First-principles data

| compound | space group | case | functional | remark | volume [Å³ per atom] | observed |
|---|---|---|---|---|---|---|
| sinoite (Si2N2O) | - | +4.5% (001) biaxial strain | r2SCAN | - | 13 | unstrained Si2N2O (Cmc21): volume 11.70 Å³/atom (diffraction) |
| Cd2Be4S3Se3 | P3m1, No. 156 | - | PBEsol | - | 19 | - |
| niobium rhodium silicide (NbRhSi) | F-43m, No. 216 | - | PBEsol | - | 17 | NbRhSi (Pnma): volume 14.48 Å³/atom (diffraction) |
| ordered Ge0.25Si0.75 | Pmmn, No. 59 | - | SCAN0 | - | 20 | - |
| HfZrTiTe6 | P3m1 | - | r²SCAN+rVV10 | - | 30 | - |
| barium magnesium oxide (BaMg3O4) | Pm-3m, No. 221 | - | PBEsol | - | 13 | - |
| Be2SeTe | I-42d | +0.75% biaxial strain in the (100) plane | MACE-MPA-0+D3(BJ) (machine-learned potential) | - | 20 | - |
| intermetallic La2ZnGa3Al4 | P-4m2, No. 115 | - | HISS | - | 20 | - |
| intermetallic VPd7 | I4/mmm, No. 139 | +1% strain applied along the [110] axis | PBEsol | - | 14 | - |
| Sr2CuAg | P4/mmm | - | r2SCAN | - | 28 | - |
| Pb4S3Te | C2/m | - | r2SCAN | - | 29 | - |
| Fr2AgBiBr3Cl3 | Fmm2, No. 42 | - | PBEsol | - | 33 | - |
| sodium magnesium arsenide (NaMgAs) | P-6m2, No. 187 | - | PBEsol | - | 26 | NaMgAs (P4/nmm): volume 23.18 Å³/atom (diffraction) |
| CsRbSb2STe3 | P1 | - | AM05 | - | 44 | - |
| bismuth indium oxide (BiInO3) | Pmc21, No. 26 | - | PBEsol | - | 15 | BiInO3 (Pna21): volume 13.99 Å³/atom (diffraction) |
| LuSbI6 | C2, No. 5 | -1% (001) biaxial strain | HSE06+D3(BJ) | - | 38 | - |
| AgSbS | C2/m, No. 12 | 3 GPa | HSE06 | - | 23 | - |
| SiC | P-6m2, No. 187 | -0.5% strain applied along the [11-20] axis | LDA | - | 13 | unstrained SiC (R3m): volume 10.36 Å³/atom (diffraction) |
| Al3P2As | Imm2, No. 44 | 2 GPa | GFN1-xTB (tight binding) | - | 21 | - |
| intermetallic FeIr4 | I4/m, No. 87 | - | PBEsol | not the ground state | 14 | - |
| intermetallic RuPt2Al3 | P4/mmm, No. 123 | - | vdW-DF3-opt1 | - | 14 | - |
| intermetallic W5Ag | Cmmm, No. 65 | - | PBEsol | - | 16 | - |
| FrAtBrCl | R3m, No. 160 | - | r2SCAN | - | 41 | - |
| Sn3Ge8Pb | P3m1, No. 156 | -0.75% (11-20) biaxial strain | GFN1-xTB (tight binding) | - | 27 | - |
| CdBi2SiN4 | I-42m | at 10 GPa | r2SCAN | - | 15 | - |
| Cs2PbZn2Se3S | Cm, No. 8 | - | r²SCAN+rVV10 | - | 29 | - |
| 1T-PtSe2 | - | - | r²SCAN+rVV10 | - | 21 | volume 20.18 Å³/atom (diffraction) |
| magnesium nickel boride (MgNi2B2) | I4/mmm, No. 139 | - | r²SCAN+rVV10 | - | 10 | - |
| intermetallic Ta4Mo3 | I4/mmm, No. 139 | - | MS-PBEl | - | 17 | - |
| MgPbSeS | P1, No. 1 | - | HSE06 | - | 27 | - |
| intermetallic Ti2CuAl3 | Pm, No. 6 | - | PBEsol | doubtful: it relaxed to a cell whose proportions differ from the given one's by over 8% | 15 | - |
| SnWS3Se | P3m1, No. 156 | - | r²SCAN+rVV10 | - | 21 | - |